First-principles data

NaAlSi (#129), +0.5% equibiaxial strain in (110) by DFT (PBE) -> atomic volume 21.1 Å^3/atom; vs observed: unstrained NaAlSi (P4/nmm): volume = 21.03 Å³/atom (diffraction)
ordered RbCl₀.₆Br₀.₄ (#71), -0.5% equibiaxial strain in (001) by DFT (PBEsol) -> atomic volume 36.7 Å^3/atom